Computed values

crystal & space group & case & method & remark & result & measured \\
\hline
ordered TiPtSi0.5Ge0.5 & P-4m2 & - & HSE06 & - & calculated band gap 1.66 eV & - \\
C11b MoSi2 & - & +2.4% axial strain in the [001] direction & PET-MAD-S 1.6 (machine-learned potential) & without LO-TO splitting & top zone-centre optical mode 387 cm⁻¹ & unstrained MoSi2 (I4/mmm): highest zone-centre phonon 440 cm⁻¹ (Raman scattering) \\
Co7Ti4Ge6 & Im-3m & +2% axial strain in the [111] direction & PBEsol & - & unit-cell parameter a 7.585 Å; density 7.915 g/cm³; mean distance to the closest neighbouring atom 2.428 Å; shortest Ti nearest-neighbour distance 2.657 Å; maximum first-shell Ti–neighbour separation r_max 2.762 Å; average lateral strain -0.460 % & - \\
Sn4CuAu2Co & P2/m & - & r2SCAN & - & density of electronic states g(E) within roughly 0.2 eV on either side of the Fermi level 0.476 states/eV per atom & - \\
TiSi2 & Fm-3m & - & PW91 & doubtful: it includes the strain energy of another functional's geometry & energy difference ΔE with respect to the Fddd phase 684.0 meV per atom & - \\
rhombohedral BaTiO3 & R3m & +0.8% biaxial strain in the (0001) plane & GW (G0W0@PBE) & - & calculated band gap 4.32 eV & BaTiO3 (P4mm): band gap 3.2 eV (undoped) \\
wurtzite CuCl & P63mc & - & PBE & without LO-TO splitting & top zone-centre optical mode 246 cm⁻¹ & CuCl (F-43m): highest zone-centre phonon 166 cm⁻¹ (4.2 K, inelastic neutron scattering) \\
LaY & P3m1 & - & r2SCAN & - & unit-cell parameter a 3.698 Å; unit-cell edge length c 11.88 Å; density 5.379 g/cm³; mean distance to the closest neighbouring atom 3.616 Å; shortest Y nearest-neighbour distance 3.563 Å; maximum first-shell Y–neighbour separation r_max 3.699 Å & - \\
ordered Mg0.5Zn0.5Te & P3m1 & +4.5% equibiaxial strain in (11-20) & LAK & - & V/N 34.4 A^3/atom & - \\
Cd3Nb & Pm-3m & - & PBEsol & - & V/N 19.0 A^3/atom & volume 18.72 Å³/atom (diffraction) \\
MgSnSe2 & R-3m & - & PBEsol & - & V/N 23.6 A^3/atom & - \\
ordered AlAs0.75P0.25 & P-43m & - & LDA & - & m_h* (harmonic average over directions) 0.259 m_0; Hill-averaged shear modulus G_H 42.66 GPa; Hill-averaged Young's modulus 108.5 GPa; elastic stiffness coefficient c11 117.8 GPa; elastic stiffness coefficient c12 60.19 GPa & - \\
NbMoCN & P4/mmm & - & r2SCAN & - & formation energy from the elements -0.51 eV atom⁻¹ & - \\
ordered Ga0.5Al0.5As0.5Sb0.5 & P3m1 & - & PET-OMAD-S (machine-learned potential) & - & Hill-averaged shear modulus G_H 29.99 GPa; Hill-averaged Young's modulus 76.23 GPa; elastic stiffness coefficient c11 97.52 GPa; elastic stiffness coefficient c12 38.39 GPa; elastic stiffness coefficient c13 27.88 GPa; elastic stiffness coefficient c33 116.2 GPa & - \\
ordered Mo0.5W0.5O3 & P4mm & -1.2% equibiaxial strain in (110) & PBEsol & doubtful: the cells may differ in a second way, such as a distortion that only some of them made, so their differences needn't come from the stated change & mean distance to the closest neighbouring atom 1.809 Å; maximum first-shell Mo–neighbour separation r_max 1.907 Å & - \\
ZrHfNO & R3m & - & MACE-MPA-0 (machine-learned potential) & - & bulk elastic modulus 219 GPa & - \\
Ti2CO & P-6m2 & - & WC & - & density of electronic states g(E) within roughly 0.2 eV on either side of the Fermi level 0.440 states/eV per atom; average band velocity magnitude at E_F 2.675 10⁵ m/s & - \\
Ag2Pd & Immm & at 9 GPa & PET-OMAD-S (machine-learned potential) & - & V/N 14.9 A^3/atom & - \\
ordered AlP0.75As0.25 & P-4m2 & under biaxial strain of +2.25% in the (001) plane, other dimensions fixed & GW (G0W0@PBEsol) & - & calculated band gap 2.09 eV & - \\
BaSrTi2O6 & P4/mmm & P4/mmm order with 67% unlike pairs & PBEsol & - & V/N 12.1 A^3/atom & - \\
NiPdSi & P-62m & - & r²SCAN+rVV10 & - & density of electronic states g(E) within roughly 0.2 eV on either side of the Fermi level 0.234 states/eV per atom & - \\
Ge2InSbTe5 & P-3m1 & - & rev-vdW-DF2 & - & calculated band gap 0.00 eV & - \\
Ti2SnPb3O9 & P4mm & - & PBEsol & - & formation energy from the elements -2.10 eV atom⁻¹ & - \\
Ti2BiNaO6 & P4mm & - & r2SCAN & doubtful & unit-cell edge length c 4.309 Å & - \\